CsCd4As3 (space group #123)
functional: r2SCAN+rVV10
atomic volume: 27.3 Å3/atom
lab value: volume = 27.29 Å³/atom (200 K, diffraction)